HgCN5H2 (P21/c): theory against experiment

Volume: calculated: r2SCAN+rVV10 11.76 Å³/atom | measured: 12.14 Å³/atom (298 K, diffraction)